Zr5TeS3 (Cm); PET-MAD-S 1.6 (machine-learned potential); volume 21.6 Å³/atom
HfZr4In (No. 123); PET-OMat-S (machine-learned potential); volume 22.9 Å³/atom
ordered In0.75Ga0.25As0.5Sb0.5 (No. 42), +1.5% (001) biaxial strain; PBEsol; volume 30.0 Å³/atom
NiAgAl3 (No. 8); PBEsol; volume 14.9 Å³/atom
NbS (P-6m2); SG4; volume 15.0 Å³/atom; vs expt.: volume 15.55 Å³/atom (diffraction)
CdMn3Se2Te2 (R3m), at 1.5 GPa; PBEsol (remark: not the ground state); volume 27.2 Å³/atom
Mo3Rh (No. 223), +1.5% (110) biaxial strain; PBEsol; volume 15.2 Å³/atom
SrTaO2 (No. 12); OFR2; volume 13.1 Å³/atom
HfZrMoN2 (No. 8); MACE-MPA-0 (machine-learned potential); volume 13.2 Å³/atom
RuPt (No. 123); r²SCAN; volume 14.4 Å³/atom
CaLaY2Te4 (No. 10); PBEsol; volume 29.8 Å³/atom
VPt7 (No. 225), at 4 GPa; PBEsol; volume 14.6 Å³/atom
Ag6SnSO8 (No. 141), +2% (110) biaxial strain; r²SCAN; volume 14.8 Å³/atom
ordered Na0.5Li0.5TaS2 (No. 164); r²SCAN; volume 16.7 Å³/atom
Cd3In (No. 221); WC; volume 22.1 Å³/atom
ordered CuLuSe1.75S0.25 (No. 44); r²SCAN; volume 25.4 Å³/atom
Cd6S2SeTe3 (No. 156), uniaxial [0001] strain of -1%; PBEsol; volume 29.8 Å³/atom
Ru2NiRhAl2 (No. 99), at 5 GPa; PET-MAD-S 1.6 (machine-learned potential); volume 12.6 Å³/atom
TiPdGe (No. 189), uniaxial [0001] strain of +2.4%; HSE12s; volume 15.5 Å³/atom; vs expt.: unstrained TiPdGe (P-62m): volume 15.52 Å³/atom (293 K, diffraction)
RhRu7 (Fm-3m); r²SCAN; volume 13.6 Å³/atom
Au5Zn3 (No. 123), +1.5% (001) biaxial strain; r²SCAN; volume 16.3 Å³/atom
Be2SnPbP4 (No. 82); optPBE-vdW; volume 20.9 Å³/atom
TiSn3S6Se2 (No. 5), at 1 GPa; r²SCAN; volume 23.2 Å³/atom
Mg2Pt9Ni (No. 123); r2SCAN+rVV10; volume 14.7 Å³/atom